Simulation summary

formula  symmetry  case  method  remark  volume [Å³/atom]  observed
Al5P2As3  Imm2  -  GFN1-xTB (tight binding)  -  22  -
cubic TiCa2SiO6  Fm-3m  +1.5% isotropic strain within the (001) plane  r2SCAN+D3(BJ)  -  10  unstrained TiCa2SiO6 (Fm-3m): volume 10.17 Å³/atom (diffraction)
rhombohedral CrTiC2  R-3m  +1% isotropic strain within the (0001) plane  PBEsol  -  9  -
trigonal AlSbO4  P3121  -  MACE-MPA-0+D3(BJ) (machine-learned potential)  -  15  -
tetragonal Cu3Ni3Sb2  P-4m2  -  MACE-MPA-0 (machine-learned potential)  -  14  -
Cd7S4Se3  R3m  -  PBEsol  -  26  -
PtNiSi4  R-3m  -  PBE  -  15  -
cubic RuZrBa2O6  Fm-3m  -  r2SCAN  -  14  -
LiIn3  Pm-3m  -  r2SCAN  -  23  -
trigonal WTiN  P3m1  uniaxial [0001] strain of +3%  PBE  -  12  -
tetragonal Nb2Al2Pb3BaO12  I4mm  -  SevenNet-0 (machine-learned potential)  -  13  -
α-SnCsI3  -  uniaxial [001] strain of -2%  PBEsol  -  46  unstrained SnCsI3 (Pnma): volume 43.59 Å³/atom (300 K, diffraction)
PbCl2-type BaBr2  -  -  PBEsol  -  33  volume 33.90 Å³/atom (diffraction)
cubic Mn2ScSbO6  Fm-3m  -  PBE  not the ground state  13  -
monoclinic TiSi2O6  C2  -  PBEsol  -  15  -
C  Fd-3m  -  revTPSS  -  6  volume 5.67 Å³/atom (diffraction)
cristobalite-type BAsO4  I-4  -  PBEsol  -  12  volume 11.26 Å³/atom (diffraction)
orthorhombic Nb2HfPb3O9  Cmmm  +1% isotropic strain within the (001) plane  r2SCAN  -  14  -
cubic BiInK2I6  Fm-3m  under an applied pressure of 4.5 GPa  PET-OMAD-S (machine-learned potential)  -  39  -
monoclinic PbGe5  P21  -1% isotropic strain within the (001) plane  PBEsol  -  22  -
monoclinic VNaO2  C2/m  +2.4% isotropic strain within the (100) plane  PBEsol  -  10  -
cristobalite-type AlPO4  I-4  -  PW91  -  15  AlPO4 (P3121): volume 12.86 Å³/atom (diffraction)
Na3TaNb2O9  P-3m1  +3% biaxial strain in the (0001) plane  PBE  -  13  -
hexagonal Mo2WVS8  P-6m2  -  PBE+D3(BJ)  -  17  -
B2 ScZn  Pm-3m  -  r2SCAN  -  19  volume 18.80 Å³/atom (diffraction)
orthorhombic CdHgSeTe  Pmm2  -  PBE  -  33  -
rhombohedral SnZn3MgO6  R3m  uniaxial [1-100] strain of +0.5%  SevenNet-l3i5 (machine-learned potential)  -  12  -
orthorhombic GeTiCSn  Pmm2  +1% isotropic strain within the (001) plane  PET-OMAD-S (machine-learned potential)  -  19  -
hexagonal Y3NTe3  P-62m  -  PBE  -  29  -
tetragonal GaHF2  P4/mmm  -  LDA  -  12  -
CaTiO2S  P4/mmm  -  LDA  -  14  -
rhombohedral AlH3  R-3c  -  PBE  -  9  AlH3 (Pnnm): volume 9.52 Å³/atom (293 K, diffraction)